Simulation summary

Formula & Space group & Method & Computed E$_{gap}$ [eV] & experiment \\
\hline
BaSr$_{3}$Ti$_{4}$O$_{12}$ & I4mm & evGW0 & 4.05 & Ba0.25Sr0.75TiO3 (alloy, Pm-3m): band gap = 3.4 eV (film, UV-vis spectrophotometry) \\
Y$_{3}$InO$_{6}$ & Ia$\bar{3}$ & HSE & 4.01 & Y1.5In0.5O3 (alloy, Ia-3): band gap = 4.7 eV (film, UV-vis transmission) \\